Cd6ZnSTe6 [Cm, monoclinic]; PBEsol; volume per atom 31.7 A^3/atom
ZrTi3Si4 [Pm, monoclinic], uniaxially strained by -1% along [010]; MACE-MPA-0 (machine-learned potential); volume per atom 15.5 A^3/atom
cubic BaTiO3 [Pm-3m], -1% uniaxial strain along [001]; PBEsol; volume per atom 12.5 A^3/atom [lab value: unstrained BaTiO3 (Pm-3m): volume 12.86 Å³/atom (diffraction)]
LaPbAlNbO6 [F-43m, cubic]; PBE; volume per atom 12.3 A^3/atom
Li2TaNbO6 [C2, monoclinic]; SevenNet-l3i5+D3(BJ) (machine-learned potential); volume per atom 11.9 A^3/atom
TiWO5 [Pmn21], -1% biaxial strain in the (010) plane; PBE; volume per atom 13.3 A^3/atom
rhodochrosite (manganese carbonate) [R-3c, rhombohedral]; PBE; volume per atom 10.6 A^3/atom [lab value: volume 10.28 Å³/atom (diffraction)]
21R-SiC [R3m], +1.6% biaxial strain in the (10-10) plane; MEAM (force field); volume per atom 10.6 A^3/atom [lab value: unstrained SiC (P3m1): volume 10.34 Å³/atom (diffraction)]
Hf2Zr3TiN6 [Cm, monoclinic]; PBEsol; volume per atom 11.3 A^3/atom
Ag3Sn [P-6m2, hexagonal], under 10 GPa pressure; SevenNet-l3i5 (machine-learned potential); volume per atom 18.3 A^3/atom [lab value: Ag3Sn (Pmmn) at ambient pressure: volume 18.49 Å³/atom (diffraction)]
VW2NbS8 [Pmm2], +1.5% biaxial strain in the (010) plane; PBE+D3(BJ); volume per atom 17.9 A^3/atom
Ga3AlSbAs3 [Cm]; GFN1-xTB (tight binding); volume per atom 24.5 A^3/atom
CdZn3Te4 [P3m1]; WC; volume per atom 29.3 A^3/atom
Zn3SSeTe [P3m1, trigonal], +1.5% biaxial strain parallel to (0001); PBE+D3(BJ); volume per atom 23.7 A^3/atom
CsCl-type AgZn, -1.5% biaxial strain parallel to (001); PBEsol; volume per atom 15.1 A^3/atom [lab value: unstrained AgZn (Pm-3m): volume 15.72 Å³/atom (diffraction)]
RuIrCo [P3m1, trigonal], uniaxially strained by +1% along [11-20]; PBEsol; volume per atom 12.8 A^3/atom
AuCuSn8 [C222, orthorhombic]; optB88-vdW; volume per atom 27.2 A^3/atom
Zr5CuSn3 [P63/mcm, hexagonal], uniaxially strained by -1% along [11-20]; PBEsol; volume per atom 20.3 A^3/atom
Hf3InN4 [Pm-3m, cubic]; SevenNet-l3i5 (machine-learned potential); volume per atom 12.1 A^3/atom
TaNbP2 [Imm2, orthorhombic], uniaxially strained by +0.75% along [010]; PBE; volume per atom 16.0 A^3/atom
cubic Ag2O [Pn-3m]; r2SCAN; volume per atom 17.9 A^3/atom [lab value: volume 17.98 Å³/atom (diffraction)]
HfZrTi2Si4 [Pm, monoclinic], +3% biaxial strain parallel to (010); PBEsol; volume per atom 16.3 A^3/atom
WMo3Te8 [Imm2, orthorhombic], uniaxially strained by +0.5% along [100]; rev-vdW-DF2; volume per atom 25.5 A^3/atom
CdHg3Br8 [P-42m, tetragonal], +1% biaxial strain parallel to (001); PBE+D3(BJ); volume per atom 33.3 A^3/atom
LuAgV4O12 [P-1, triclinic], -1% biaxial strain parallel to (001); PBEsol; volume per atom 14.4 A^3/atom
PbSi5C5Sn [Cm, monoclinic]; PBEsol; volume per atom 13.3 A^3/atom
Hg2Zn5S6Te [R3m, rhombohedral]; PET-OMat-S (machine-learned potential); volume per atom 23.3 A^3/atom
Pd4S5F3 [Imm2, orthorhombic], under 9 GPa pressure; PBEsol; volume per atom 15.2 A^3/atom
TaNbBi2 [Imm2]; r2SCAN; volume per atom 22.9 A^3/atom
Nb2WMo [P2/m, monoclinic], -1.2% biaxial strain parallel to (100); LDA; volume per atom 15.8 A^3/atom
Si5C3 [P-43m, cubic]; PET-OMat-S (machine-learned potential); volume per atom 12.7 A^3/atom
MgCdCa2O4 [P3m1, trigonal]; PBE; volume per atom 15.4 A^3/atom